First-principles data

vanadium(III) nitride (space group Fm-3m) by DFT (r2SCAN) => volume 8.6 Å³ per atom [expt.: volume 8.82 Å³/atom (293 K, diffraction)]
indium(II) selenide, sheet, isotropic in-plane strain of +3% by DFT-LDA => calculated smallest direct gap 0.882 eV